NH4AsO2 (P21/c): calculated and measured properties

### Volume
| source | value | notes |
|---|---|---|
| expt. | 9.80 Å³/atom | 293 K, diffraction |
| expt. | 9.55 Å³/atom | 100 K, diffraction |
| r²SCAN+rVV10 | 9.22 Å³/atom | calculated |